Calculated properties

LaBN₂ (space group R-3c) / DFT-r2SCAN / B/G 2.59 / v_l 6.20 km/s / speed of sound (transverse waves) 3.13 km/s / mean sound speed 3.51 km/s / Debye temperature 443 K / glass limit of κ_lat 1.3 W/(m·K)
Cd2Sn2SbAs3 (space group C2) / r2SCAN+rVV10 / B/G 2.28 / v_l 3.87 km/s / speed of sound (transverse waves) 2.04 km/s / mean sound speed 2.28 km/s / Debye temperature 220 K / glass limit of κ_lat 0.46 W/(m·K)
FeTeS (space group Pmn2₁) / DFT-r2SCAN / B/G 1.24 / v_l 5.91 km/s / speed of sound (transverse waves) 3.68 km/s / mean sound speed 4.06 km/s / Debye temperature 467 K / glass limit of κ_lat 1.1 W/(m·K)
TiSi2 (space group Pnma) / DFT-r2SCAN (remark: metallic, and in good metals electrons carry most of the heat) / B/G 1.25 / v_l 7.92 km/s / speed of sound (transverse waves) 4.93 km/s / mean sound speed 5.44 km/s / Debye temperature 665 K / glass limit of κ_lat 1.7 W/(m·K); vs measured: TiSi2 (Fddd): longitudinal speed of sound = 8.63 km/s (at room temperature, from the elastic constants, on a single crystal), transverse speed of sound = 5.34 km/s (at room temperature, from the elastic constants, on a single crystal), mean speed of sound = 5.894 km/s (single crystal, Hill average of Nakamura's measured single-crystal elastic constants), Debye temperature = 662 K (single crystal, calorimetric, T^3 term of the specific heat)
Cs₂KMn₃F₁₂ (space group C2/c) / r2SCAN+U / B/G 1.74 / v_l 3.80 km/s / speed of sound (transverse waves) 2.17 km/s / mean sound speed 2.41 km/s / Debye temperature 281 K / glass limit of κ_lat 0.69 W/(m·K)
Ho₆CoBi₂ (space group P-62m) / r2SCAN+rVV10 (remark: metallic, and in good metals electrons carry most of the heat) / B/G 2.10 / v_l 3.21 km/s / speed of sound (transverse waves) 1.73 km/s / mean sound speed 1.93 km/s / Debye temperature 192 K / glass limit of κ_lat 0.42 W/(m·K)
TaFe5Pt6 (space group Cmmm) / DFT-r2SCAN (remark: metallic, and in good metals electrons carry most of the heat) / B/G 2.25 / v_l 4.74 km/s / speed of sound (transverse waves) 2.51 km/s / mean sound speed 2.80 km/s / Debye temperature 344 K / glass limit of κ_lat 0.92 W/(m·K)
K3AuSn4 (space group Pmmn) / DFT-r2SCAN / B/G 2.04 / v_l 2.50 km/s / speed of sound (transverse waves) 1.36 km/s / mean sound speed 1.52 km/s / Debye temperature 137 K / glass limit of κ_lat 0.27 W/(m·K)
BiScSe₃ (space group P2₁/m) / r2SCAN+rVV10 / B/G 1.93 / v_l 3.28 km/s / speed of sound (transverse waves) 1.82 km/s / mean sound speed 2.03 km/s / Debye temperature 200 K / glass limit of κ_lat 0.42 W/(m·K)
V2CrMn3 (space group P4/mmm) / DFT-r2SCAN (remark: metallic, and in good metals electrons carry most of the heat) / B/G 1.08 / v_l 5.68 km/s / speed of sound (transverse waves) 3.66 km/s / mean sound speed 4.02 km/s / Debye temperature 500 K / glass limit of κ_lat 1.3 W/(m·K)
MnAu₂Zn₃ (space group Cmmm) / DFT-r2SCAN (remark: metallic, and in good metals electrons carry most of the heat) / B/G 3.34 / v_l 3.78 km/s / speed of sound (transverse waves) 1.75 km/s / mean sound speed 1.97 km/s / Debye temperature 237 K / glass limit of κ_lat 0.66 W/(m·K)
La5Sn2Te2 (space group Cmce) / r2SCAN+rVV10 (remark: metallic, and in good metals electrons carry most of the heat) / B/G 2.16 / v_l 3.59 km/s / speed of sound (transverse waves) 1.92 km/s / mean sound speed 2.15 km/s / Debye temperature 200 K / glass limit of κ_lat 0.40 W/(m·K)
Mn₂PtGe (space group P4/mmm) / DFT-r2SCAN (remark: metallic, and in good metals electrons carry most of the heat) / B/G 2.31 / v_l 4.41 km/s / speed of sound (transverse waves) 2.31 km/s / mean sound speed 2.58 km/s / Debye temperature 313 K / glass limit of κ_lat 0.83 W/(m·K)
Sr₆IrZn (space group C2/m) / r2SCAN+rVV10 (remark: metallic, and in good metals electrons carry most of the heat) / B/G 1.79 / v_l 2.72 km/s / speed of sound (transverse waves) 1.54 km/s / mean sound speed 1.71 km/s / Debye temperature 144 K / glass limit of κ_lat 0.26 W/(m·K)
Fe₂ZrF₈ (space group C2/m) / r2SCAN+U / B/G 2.99 / v_l 4.65 km/s / speed of sound (transverse waves) 2.23 km/s / mean sound speed 2.51 km/s / Debye temperature 315 K / glass limit of κ_lat 0.90 W/(m·K)
MnCoGe (space group P-62m) / DFT-r2SCAN (remark: metallic, and in good metals electrons carry most of the heat) / B/G 2.41 / v_l 5.33 km/s / speed of sound (transverse waves) 2.76 km/s / mean sound speed 3.09 km/s / Debye temperature 389 K / glass limit of κ_lat 1.1 W/(m·K)
Mg₄NiAu₂ (space group R-3m) / DFT-r2SCAN (remark: metallic, and in good metals electrons carry most of the heat) / B/G 2.31 / v_l 4.12 km/s / speed of sound (transverse waves) 2.16 km/s / mean sound speed 2.41 km/s / Debye temperature 274 K / glass limit of κ_lat 0.68 W/(m·K)
Sc3Mn3Al7Si5 (space group P63/mmc) / DFT-r2SCAN (remark: metallic, and in good metals electrons carry most of the heat) / B/G 1.14 / v_l 8.32 km/s / speed of sound (transverse waves) 5.29 km/s / mean sound speed 5.82 km/s / Debye temperature 707 K / glass limit of κ_lat 1.8 W/(m·K)
TaNbRu2 (space group P4/mmm) / DFT-r2SCAN (remark: metallic, and in good metals electrons carry most of the heat) / B/G 2.78 / v_l 5.43 km/s / speed of sound (transverse waves) 2.68 km/s / mean sound speed 3.00 km/s / Debye temperature 356 K / glass limit of κ_lat 0.95 W/(m·K)
BaSrGaAl (space group Amm2) / DFT-r2SCAN (remark: metallic, and in good metals electrons carry most of the heat) / B/G 2.00 / v_l 3.29 km/s / speed of sound (transverse waves) 1.80 km/s / mean sound speed 2.01 km/s / Debye temperature 183 K / glass limit of κ_lat 0.36 W/(m·K)
HfV₂MoO₆ (space group R3) / r2SCAN+U / B/G 2.84 / v_l 6.44 km/s / speed of sound (transverse waves) 3.15 km/s / mean sound speed 3.54 km/s / Debye temperature 468 K / glass limit of κ_lat 1.4 W/(m·K)
CrNiRuRh (space group Pmmm) / DFT-r2SCAN (remark: metallic, and in good metals electrons carry most of the heat) / B/G 1.68 / v_l 5.90 km/s / speed of sound (transverse waves) 3.40 km/s / mean sound speed 3.77 km/s / Debye temperature 479 K / glass limit of κ_lat 1.3 W/(m·K)
Y₂Ni₂Ga₃ (space group C2/m) / DFT-r2SCAN (remark: metallic, and in good metals electrons carry most of the heat) / B/G 2.22 / v_l 4.87 km/s / speed of sound (transverse waves) 2.58 km/s / mean sound speed 2.89 km/s / Debye temperature 331 K / glass limit of κ_lat 0.83 W/(m·K)
AgSO₄·H₂O (space group P-1) / DFT-r2SCAN / B/G 2.14 / v_l 3.89 km/s / speed of sound (transverse waves) 2.09 km/s / mean sound speed 2.33 km/s / Debye temperature 310 K / glass limit of κ_lat 0.90 W/(m·K)
MgAg₆Sb (space group P4/mmm) / DFT-r2SCAN (remark: metallic, and in good metals electrons carry most of the heat) / B/G 4.30 / v_l 3.57 km/s / speed of sound (transverse waves) 1.51 km/s / mean sound speed 1.70 km/s / Debye temperature 192 K / glass limit of κ_lat 0.53 W/(m·K)
Ir₃S₄ (space group C2/m) / DFT-r2SCAN (remark: metallic, and in good metals electrons carry most of the heat) / B/G 1.91 / v_l 5.50 km/s / speed of sound (transverse waves) 3.05 km/s / mean sound speed 3.40 km/s / Debye temperature 401 K / glass limit of κ_lat 1.0 W/(m·K)
ZrTi₂ZnC (space group P4/mmm) / DFT-r2SCAN (remark: metallic, and in good metals electrons carry most of the heat) / B/G 1.42 / v_l 7.17 km/s / speed of sound (transverse waves) 4.32 km/s / mean sound speed 4.77 km/s / Debye temperature 568 K / glass limit of κ_lat 1.4 W/(m·K)
WP₄O₁₂ (space group C2/c) / r2SCAN+U / B/G 1.63 / v_l 5.25 km/s / speed of sound (transverse waves) 3.05 km/s / mean sound speed 3.38 km/s / Debye temperature 421 K / glass limit of κ_lat 1.1 W/(m·K)
Nd₂ZrSe₅ (space group Pnma) / DFT-r2SCAN / B/G 1.95 / v_l 4.32 km/s / speed of sound (transverse waves) 2.38 km/s / mean sound speed 2.65 km/s / Debye temperature 271 K / glass limit of κ_lat 0.60 W/(m·K)
CrCuAl (space group P4/nmm) / DFT-r2SCAN (remark: metallic, and in good metals electrons carry most of the heat) / B/G 1.29 / v_l 5.98 km/s / speed of sound (transverse waves) 3.69 km/s / mean sound speed 4.07 km/s / Debye temperature 519 K / glass limit of κ_lat 1.4 W/(m·K)
ZrPd2Zn (space group Fm-3m) / DFT-r2SCAN (remark: metallic, and in good metals electrons carry most of the heat) / B/G 6.17 / v_l 4.48 km/s / speed of sound (transverse waves) 1.64 km/s / mean sound speed 1.86 km/s / Debye temperature 218 K / glass limit of κ_lat 0.67 W/(m·K)
Ir3Zn5 (space group I4/mmm) / DFT-r2SCAN (remark: metallic, and in good metals electrons carry most of the heat) / B/G 2.90 / v_l 4.53 km/s / speed of sound (transverse waves) 2.20 km/s / mean sound speed 2.48 km/s / Debye temperature 309 K / glass limit of κ_lat 0.87 W/(m·K)